Simulation summary

crystal & symmetry & system & theory & remark & result & observed \\
\hline
cubic zirconium nitride & - & -3% isotropic strain within the (001) plane & RPBE & - & lowest optical phonon frequency at Γ (imaginary shown as negative) 429.9 cm⁻¹ & - \\
Sc$_{2}$Y$_{2}$AlN$_{5}$ & R3m, no. 160 & +2.25% isotropic strain within the (0001) plane & r2SCAN meta-GGA & - & calculated band gap 0.54 eV & - \\
RhIrNiAl & R3m & - & GGA-PBE & - & D$_{calc}$ 11.67 g/cm³; mean nearest-neighbour distance 2.482 angstrom; unit-cell parameter a 4.282 angstrom; c-axis lattice parameter 20.48 angstrom; mean first-shell distance at the Rh site 2.761 angstrom & - \\
bcc iron & Im-3m, no. 229 & +2.4% strain applied along the [001] axis & GGA-PBEsol & - & net magnetic moment μ 2.11 Bohr magnetons per atom & unstrained Fe (Im-3m): saturation moment per atom 2.22 μB (ground state) \\
Sr2ZrTiO6 & P4/mmm & - & PBE0 & - & calculated band gap 4.57 eV & - \\
PbCl2-type barium chloride & - & +1.5% isotropic strain within the (100) plane & PET-OMat-S (machine-learned potential) & - & volume per atom 31.3 A^3/atom & unstrained BaCl2 (Pnma): volume 29.24 Å³/atom (diffraction) \\
In$_{3}$AlPAs$_{3}$ & Pm, no. 6 & - & SCAN & - & calculated band gap 0.70 eV & - \\
L10 AuPd & P4/mmm, no. 123 & - & GGA-PBE & - & c-axis resistivity scaling figure of merit (ρ$_{0λ}$) 12.73 10⁻¹⁶ Ω m²; Poisson's ratio (Voigt–Reuss–Hill average) 0.381; isotropic aggregate V$_{P}$ 3.698 km s⁻¹; transverse sound velocity v$_{t}$ of the polycrystalline aggregate 1.620 km s⁻¹; Debye temperature (elastic) 213.7 K & - \\
YHg & Pm-3m & - & GGA-PBEsol & - & DOS within ~0.2 eV of E$_{F}$ 1.077 states/eV per atom; average band velocity magnitude at E$_{F}$ 3.508 10⁵ m/s; modulus of rigidity (Hill average) 27.70 GPa; VRH Young's modulus 73.88 GPa; elastic stiffness coefficient c$_{11}$ 96.01 GPa; elastic stiffness coefficient c$_{12}$ 62.95 GPa & - \\
AuGaSeTe & R3m, no. 160 & +0.5% isotropic strain within the (0001) plane & GGA-PBEsol & doubtful & longest Te–X distance (X = first-shell neighbor) 2.891 angstrom & - \\
La$_{2}$Ti$_{3}$AuSi$_{4}$ & P-4m2, no. 115 & - & GGA-PBE & doubtful: it includes the strain energy of another functional's geometry & formation energy per atom -0.67 eV atom⁻¹ & - \\
W$_{4}$PCl & P4mm, no. 99 & - & PET-OMAD-S (machine-learned potential) & doubtful: it includes the strain energy of another functional's geometry & formation energy per atom 0.07 eV atom⁻¹ & - \\
La$_{2}$BiAlO$_{6}$ & I4/m, no. 87 & - & GGA-PBEsol & - & formation energy per atom -2.73 eV atom⁻¹ & - \\
potassium tetrafluoroaluminate & I-4m2, no. 119 & [100]–[001] shear strain: +3% & r2SCAN+D4 & - & calculated band gap 7.24 eV & - \\
BaCaZr$_{2}$O$_{6}$ & Cmmm, no. 65 & - & PBE0 & - & calculated E$_{g}$^dir 5.603 eV & - \\
W3MoSi8 & C2/m & - & GGA-PBEsol & - & unit-cell parameter a 9.044 angstrom; cell parameter along the b axis 9.062 angstrom; c-axis lattice parameter 4.522 angstrom; D$_{calc}$ 9.014 g/cm³; mean nearest-neighbour distance 2.595 angstrom; lattice angle β of the conventional cell 119.9 deg & - \\
VFe$_{3}$N & P4/mmm, no. 123 & -0.5% isotropic strain within the (110) plane & r2SCAN meta-GGA & doubtful & DOS within ~0.2 eV of E$_{F}$ 0.908 states/eV per atom; spin polarization near E$_{F}$ -54.56 %; largest on-site spin moment 2.761 μB & - \\
GeZr$_{3}$O$_{8}$ & P-4m2, no. 115 & - & GGA-PBE & - & orientationally averaged effective hole mass (harmonic average) 1.392 m₀ & - \\
LuTl$_{3}$ & Pm-3m, no. 221 & in the unit cell of LaTl$_{3}$ & WC & doubtful & DOS within ~0.2 eV of E$_{F}$ 0.534 states/eV per atom & - \\
Ba2AlTaO6 & Fm-3m & - & GGA-PBEsol & - & D$_{calc}$ 7.682 g/cm³; mean nearest-neighbour distance 2.138 angstrom; unit-cell parameter a 7.938 angstrom; average distance from the Al site to its 6 nearest neighbors 1.966 angstrom & - \\
Ca$_{4}$PSbO & I4mm, no. 107 & - & GGA-PBE & - & orientationally averaged effective hole mass (harmonic average) 0.339 m₀ & - \\
Ni$_{4}$HfZrSi$_{4}$ & Cmmm, no. 65 & -0.5% strain applied along the [010] axis & GGA-PBEsol & - & longest Zr–X distance (X = first-shell neighbor) 3.034 angstrom; mean transverse normal strain 0.199 % & - \\
GaY$_{2}$N$_{3}$ & P3m1, no. 156 & - & GGA-PBEsol & - & orientationally averaged effective hole mass (harmonic average) 2.297 m₀ & - \\
Bi2O2Te & I4/mmm & - & GGA-PBEsol & without LO-TO splitting & highest phonon wavenumber at q = 0 (without LO–TO splitting) 396 cm⁻¹ & - \\
CdHgSe$_{2}$ & P-4m2, no. 115 & -3% isotropic strain within the (001) plane & DFT-LDA & - & lowest optical phonon frequency at Γ (imaginary shown as negative) 21.01 cm⁻¹ & - \\
Ag2GeO2 & C2/c & +3% uniaxial strain along [001] & GGA-PBEsol & - & orientationally averaged effective hole mass (harmonic average) 0.855 m₀; strain energy 3.615 meV/atom; tension-positive uniaxial stress 2.653 GPa & - \\
Zr4V4W3Re & C2/m & - & AM05 & - & volume per atom 17.0 A^3/atom & - \\
antifluorite potassium selenide & Fm-3m, no. 225 & under biaxial strain of +3% in the (001) plane, other dimensions fixed & r2SCAN meta-GGA & - & calculated band gap 2.39 eV & - \\
La$_{2}$FeScO$_{6}$ & R-3, no. 148 & +1.5% strain applied along the [0001] axis & GGA-PBE & doubtful: the run may have ended in a false, metastable or unconverged electronic or spin state & unit-cell parameter a 5.613 angstrom; c-axis lattice parameter 13.61 angstrom; D$_{calc}$ 6.367 g/cm³; mean nearest-neighbour distance 2.056 angstrom; shortest La–neighbor distance in the first coordination shell 2.419 angstrom; longest La–X distance (X = first-shell neighbor) 2.419 angstrom & - \\
Mo$_{3}$WSi$_{8}$ & Immm, no. 71 & under biaxial strain of +1.5% in the (010) plane, other dimensions fixed & CHGNet 0.3.0 (machine-learned potential) & - & strain energy 6.676 meV/atom; ⟨σ$_{∥}$⟩ (tension positive) 4.684 GPa & - \\
Au$_{2}$In$_{3}$Sn & R-3m, no. 166 & ordering with R-3m symmetry, 25% of pairs unlike & PET-OMAD-S (machine-learned potential) & - & formation energy per atom -0.22 eV atom⁻¹ & - \\
2H-silicon carbide & P6$_{3}$mc, no. 186 & - & GW (G0W0@PBEsol) & - & calculated band gap 3.17 eV & band gap 3.2 eV (2H) \\